C20H12N4S4 (C2/c), at 3 GPa by DD-RSH-CAM → calculated band-gap energy 2.30 eV
hexagonal IrGe (P63/mmc, hexagonal) by SCAN (remark: doubtful: it includes the strain energy of another functional's geometry) → E_f -0.33 eV atom⁻¹ [experiment: IrGe (Pnma): formation enthalpy = -66.21 kJ/mol (direct synthesis calorimetry)]
triclinic ordered LiAl0.5Ga0.5S0.5Se1.5 (P1, triclinic) by DFT-PBEsol → electron effective mass m* 0.28 m0
cubic TaRuCu4 (F-43m, cubic) by DFT (LDA) → electronic density of states near the Fermi level (within about 0.2 eV) 0.642 states/eV per atom
triclinic C16H4Cl4N4 (P-1, triclinic), pressure: 0.5 GPa by CHGNet 0.3.0+D3(BJ) (machine-learned potential) → volume per atom 11.4 Å3/atom [experiment: C16H4Cl4N4 (P-1) at ambient pressure: volume = 12.89 Å³/atom (296 K, diffraction)]
tetragonal VSiSe (P4/nmm, tetragonal), in the unit cell of NbSiSe by mBEEF → electronic density of states near the Fermi level (within about 0.2 eV) 0.453 states/eV per atom
C2N2Te (Cmce) by HSE06+D3 → lattice parameter a 9.098 Å, lattice parameter b 7.222 Å, c 13.89 Å, ρ_calc 2.614 g/cm³, nearest-neighbor distance averaged over all atoms 1.342 Å
trigonal KMoOsO6 (P312, trigonal) by DFT-PBEsol → total magnetic moment per atom 0.15 μB/atom
tetragonal CuTlSeS (P-4, tetragonal) by PET-MAD-S 1.6 (machine-learned potential) (remark: without LO-TO splitting) → highest-frequency Γ mode without LO–TO splitting 289 cm⁻¹
hexagonal Co4InNi (P-6m2, hexagonal) by DFT (LDA) → total magnetic moment per atom 1.13 μB/atom
orthorhombic Hg7Cu (Fmmm, orthorhombic) by DFT (r2SCAN) → electronic density of states near the Fermi level (within about 0.2 eV) 0.338 states/eV per atom
Ba6MgAg (I4/mmm) by hybrid DFT (HSE06) → E_f -0.05 eV atom⁻¹
tetragonal RbMgAs (P4/nmm, tetragonal) by PET-OMAD-S (machine-learned potential) → softest optical mode frequency at q = 0 (negative if unstable) 70.37 cm⁻¹
monoclinic Re3S3Se2Te (Cm, monoclinic) by vdW-DF-cx → electronic density of states near the Fermi level (within about 0.2 eV) 0.366 states/eV per atom
MgHg2S3 (Cc), +1.2% uniaxial strain along [010] by MACE-MPA-0 (machine-learned potential) → total energy per atom referenced to zero strain 0.547 meV per atom, uniaxial stress (+ tensile, − compressive) 0.568 GPa
monoclinic Mn2TiS4 (Cm, monoclinic), (001)-plane biaxial strain: +1.6% by DFT-PBEsol → total magnetic moment per atom 0.54 μB/atom